First-principles data

N12 gives monoclinic ZrTi3C2 (zirconium titanium carbide) (Pm) a calculated band gap Eg of 0.0 eV.
HISS+SOC predicts that rhombohedral Li-Ca-Ru-Ga compound LiCaRuGa3 (R3m) has a calculated band gap Eg of 0.0 eV.
optB88-vdW predicts that cubic copper tantalum sulfide (P-43m) has a calculated band gap Eg of 0.5 eV. Experimentally, Cu3TaS4 (P-43m) has a band gap of 2.75 eV (powder, optical measurement).
r2SCAN predicts that triclinic InFeF6 (indium iron fluoride) (P-1) (-1% uniaxial strain along [11-20]) has a calculated band gap Eg of 2.7 eV.
HSE06 predicts that tetragonal Ti-Mo-Ni compound Ti2MoNi (P4/mmm) has a calculated band gap Eg of 0.0 eV.
HSE06 predicts that rhombohedral PbZn3Te4 (lead zinc telluride) (R3m) (on the lattice of HgZn3Te4) has a calculated band gap Eg of 1.3 eV.
HISS gives orthorhombic Cu2SiSeTe2 (Cmc2_1) a calculated band gap Eg of 1.3 eV.
HSE06 gives tetragonal Co2Ni2GeSi (P4mm) a calculated band gap Eg of 0.0 eV.